Calculated properties

Crystal, Symmetry, System, Theory, Remark, Calculated Eg^dir [eV], experiment
tetragonal ZrTiO4, I-4m2, +1% biaxial strain parallel to (001), GGA-PBEsol, -, 2.463, "unstrained ZrTiO4 (alloy, Pbcn): band gap 3.65 eV (diffuse reflectance at room temperature)"
Mg2Br3I, P3m1, +3% uniaxial strain along [11-20], GW (G0W0@PBE), -, 4.663, -
double perovskite Cs2AgAsCl6, Fm-3m, -, GGA-PBE, -, 2.311, -
tetragonal ZrO2, -, -, vdW-DF-cx, -, 4.038, "ZrO2 (tetragonal, P42/nmc): smallest direct gap 5.87 eV (film, nanostructure, 5 nm layers in Al2O3 nanolaminate, Al2O3 absorption subtracted, optical transmission and reflection)"
monoclinic Sn2Ge2SSe3, Pm, -, r²SCAN+rVV10, -, 0.973, -
Ga4Al2P3As3, P3m1, +0.5% uniaxial strain along [11-20], HSE06@PBE, -, 1.555, -
orthorhombic InGaAlN3, Imm2, +2.4% biaxial strain parallel to (001), HSE06@PBE, -, 2.277, -
rock-salt LiBr, Fm-3m, +5.4% shear strain between [001] and [110], GW (G0W0@PBE), -, 6.938, unstrained LiBr (Fm-3m): optical gap 7.2 eV (lowest absorption peak)
WMoTe4, -, sheet, HSE06@PBE, -, 1.717, -
fluorite CaF2, -, -, DFT-LDA, -, 7.207, smallest direct gap 12.1 eV (far-UV reflectance)
monoclinic YNbO4, P21, -3% biaxial strain parallel to (001), HSE06@PBE, -, 4.918, unstrained YNbO4 (C2/c): band gap 4.1 eV
tetragonal BaCaZr2O6, I-42m, -, GGA-PBE, -, 3.703, -
monoclinic Be3CdO4, Pm, keeping the Be3ZnO4 lattice, HSE06@PBE, -, 4.272, -
rhombohedral Sr2OSe, R-3m, keeping the Sr2OTe lattice, r2SCAN meta-GGA, -, 2.284, -
wurtzite CdTe, -, -, HSE06+D3(BJ), "doubtful: differences from other cells or methods may come from unequal k-meshes, smearings or other settings", 1.591, "CdTe (P63mc): band gap 1.47 eV (film, UV-Vis absorption)"
InS, -, "2D form, uniaxially strained by +4.5% along a shortest lattice vector", GGA-PBEsol, -, 1.705, -
wurtzite MgTe, -, "+2% (0001) biaxial strain, out-of-plane dimension fixed", DFT-LDA, -, 2.180, "unstrained MgTe (β, wurtzite, P63mc): band gap 3.49 eV (direct)"
rhombohedral ScNaF4, R-3m, -, DFT-LDA, -, 6.080, -
tetragonal Sr2AlNbO6, I4/m, -, AM05, -, 3.098, -
smithsonite (ZnCO3), R-3c, -, GW (G0W0@PBE), -, 6.849, -
Bi5SbSeTe8, -, "2D form, uniaxially strained by -0.75% along a shortest lattice vector", PBE0@PBE, -, 2.113, -
GeTe, -, 2D form, HSE06 hybrid DFT, -, 0.978, -
trigonal WSSe, P-3m1, -, rev-vdW-DF2, -, 1.673, "WSSe (alloy, P63/mmc): optical gap 1.77 eV (1 layer, micro-photoluminescence peak)"
monoclinic InGaAlP3, Cm, -, GGA-PBEsol, -, 1.392, -